Computed values

Sc$_5$Si$_2$Te (Cmcm); r2SCAN+rVV10; ρ 4.15 g/cm3; ΔE vs. competing phases 12 meV per atom; cohesive energy E$_c$ 5.04 eV atom⁻¹; DOS at the Fermi level 0.71 per eV per atom
LiScS$_2$ (R$\bar{3}$m); Boltzmann equation in r2SCAN; ratio of coherence conductivity κ$_c$ to total lattice thermal conductivity κ$_L$ at room temperature (BTE with the r2SCAN functional) 3.66 %; lattice thermal conductivity anisotropy ratio κ$_{max}$/κ$_{min}$ at room temperature (BTE, r2SCAN) 2.78; minimum principal component of κ$_{ph}$(300 K) from the BTE at the r²SCAN level 2.45 W/mK; mean phonon Γ/ω at room temperature (r2SCAN BTE) 5.35 %; average lattice thermal conductivity at room temperature (r2SCAN) 5.4 W/mK
ScMgIn (P$\bar{6}$2m); r2SCAN+rVV10, for the best-conducting or the mean polarisation (remark: above a zero of ε1 at 0.25 eV that is too damped to count); lowest plasmon resonance energy (max-conductivity or avg. polarization) 12.46 eV
KBaBO$_3$ (111) surface (C2/m); r2SCAN; surface energy σ 0.56 J/m2
Cd$_4$Se$_3$S (Pmn2$_1$); r2SCAN; ρ 5.34 g/cm3; ΔE vs. competing phases 2 meV per atom; cohesive energy E$_c$ 2.63 eV atom⁻¹
alpha-tetraphosphorus tetrasulfide; HSE06; calculated smallest direct band-gap energy E$_g$,dir 2.98 eV
BaPd$_3$Sn (Imma); Eliashberg theory (on r2SCAN's linear response, with PBEsol's spin-orbit correction); γ (r2SCAN, with SOC correction if any) 6.59 mJ/(mol K²); anisotropic Eliashberg T$_c$ (r2SCAN, with any spin-orbit correction) 0.0 K; electron-phonon coupling constant λ 0.32; T$_c$ (isotropic Migdal–Eliashberg) 0.0 K; electron–phonon coupling constant times mean square phonon energy (r2SCAN, including any spin–orbit correction) 44 meV²; r2SCAN logarithmically averaged phonon energy ħω_log, with the spin-orbit coupling correction if any 9.3 meV
Sc$_4$HfN$_5$ (R$\bar{3}$m); r2SCAN; square root of the Fermi-surface average of v_F² 7.57 10⁵ m/s; Drude plasma frequency for E ∥ a 4.51 eV; plasma frequency ω$_p$ along b 4.51 eV; plasma frequency along the c axis 3.43 eV
Cs(H$_2$SeO$_3$)(HSeO$_3$) (P1); DD-r2SCANH with spin-orbit coupling; calculated bandgap 7.49 eV [lab value: Cs(H2SeO3)(HSeO3) (P-1): optical gap = 4.77 eV (single crystal, 293 K, optical absorption edge)]
Y5Sb4Te (Immm); G0W0@r2SCAN; G0W0 quasiparticle lifetime of electrons 2 eV above the Fermi level 7.2 fs; G0W0 electron inelastic scattering length at 2 eV 3.2 nm; G0W0 electron inelastic scattering length at 5 eV 1.1 nm; G0W0 hole lifetime at 2 eV 14.9 fs; hole λ$_{inel}$ (2 eV, G₀W₀) 4.9 nm
MgHgCd2S4 (I-42m); r2SCAN; lattice contribution to the thermal conductivity at room temperature, maximized over direction (Boltzmann equation, r2SCAN functional) 2.50 W/mK
Zr3Ti2Ge3 (P63/mcm); r2SCAN+rVV10; ω$_p$,mid/ω$_p$,max (principal values) 0.75; solar absorptance α$_s$ (flat surface) 48 %; visible light transmission (VLT) at 10 nm film thickness 19 %; localized surface plasmon resonance quality factor −ε$_1$/ε$_2$ at 633 nm 0.00; power reflection coefficient at 633 nm 52 %; absolute reflectance anisotropy between polarizations at 633 nm 3 points
Ag$_2$MgSnS$_4$ (P$\bar{4}$2m); r2SCAN; volume per atom 23.9 Å3/atom
HgBeS$_2$ (I$\bar{4}$2d); evGW0 from r2SCAN; minimum vertical QP gap in eigenvalue-only self-consistent GW with fixed W (evGW0) 2.92 eV
Ga$_4$TeSe$_3$ (P6$_3$mc); Boltzmann equation in r2SCAN+rVV10; ratio of coherence conductivity κ$_c$ to total lattice thermal conductivity κ$_L$ at room temperature (BTE with the r2SCAN functional) 0.00 %; lattice thermal conductivity anisotropy ratio κ$_{max}$/κ$_{min}$ at room temperature (BTE, r2SCAN) 21.83; minimum principal component of κ$_{ph}$(300 K) from the BTE at the r²SCAN level 0.82 W/mK; mean phonon Γ/ω at room temperature (r2SCAN BTE) 0.80 %; directionally averaged lattice thermal conductivity κ$_L$ at room temperature from the r2SCAN phonon BTE 12.19 W/mK; average κ$_{lat}$ (r2SCAN+vdW, 300 K, grain size 20 nm) 2.75 W/mK
Ba3GaO5 (I4/mcm); r2SCAN; ρ 6.02 g/cm3; ΔE vs. competing phases 57 meV per atom; cohesive energy E$_c$ 5.09 eV atom⁻¹; DOS at the Fermi level 0.58 per eV per atom
Nb7Fe6 (R-3m); r2SCAN; max. atomic moment 2.44 μB; J$_s$ 0.00 T; absolute spin polarisation at the Fermi level 0.00 %; energy advantage of parallel spin alignment over the best alternative arrangement -55 meV per magnetic atom
CuAuS (Cmcm), (010) surface; r2SCAN; ionization potential 5.29 eV
HfMoO$_4$ (C2/m); PBEsol; shear modulus G 93 GPa; modulus of elasticity 235 GPa
NiGeTeO$_6$ (P4$_2$nm); r2SCAN+U; magnetic moment 0.00 μB per atom
SrFeSbO$_5$ (C2/c); r2SCAN+U, with HSE06's ε∞; maximum zone-center phonon frequency with LO-TO splitting 813 cm^-1; birefringence Δn at zero frequency 0.651
GaMo4Se8 (F-43m); r2SCAN; volume per atom 20.7 Å3/atom [lab value: volume = 20.20 Å³/atom (65 K, diffraction)]
Ti$_2$CuGe$_4$ (170) surface (Cmcm); r2SCAN; work function 4.45 eV
TlPb2Se3 (Immm); r2SCAN+rVV10; magnetic moment 0.00 μB per atom
LaLiSe₂ (R3̄m, rhombohedral); HSE06; calculated bandgap 2.47 eV
CuMg$_2$InSe$_4$ (I$\bar{4}$2m); HSE06; calculated smallest direct band-gap energy E$_g$,dir 1.86 eV
Mn3C (Pnma); r2SCAN; calculated bandgap 0.00 eV
monoclinic cobalt diantimonide (P2$_1$/c); r2SCAN+rVV10; ρ 8.44 g/cm3; ΔE vs. competing phases 21 meV per atom; cohesive energy E$_c$ 3.64 eV atom⁻¹; DOS at the Fermi level 0.10 per eV per atom [lab value: density = 8.34 g/cm³ (300 K)]
TlPbCuAs2S5 (P-1); r2SCAN+rVV10; ρ 5.68 g/cm3; ΔE vs. competing phases 11 meV per atom; cohesive energy E$_c$ 3.46 eV atom⁻¹ [lab value: density = 5.71 g/cm³ (wallisite, calculated from X-ray cell)]
SrCa$_3$O$_4$ (Pm$\bar{3}$m); HSE06; magnetic moment 0.00 μB per atom
Sc4SiTe3 (R-3m); r2SCAN; magnetic moment 0.00 μB per atom
zinc-blende ZnSe (F-43m), (110) surface; r2SCAN; ionization potential 5.94 eV [lab value: ionisation energy = 6.82 eV ((110) face)]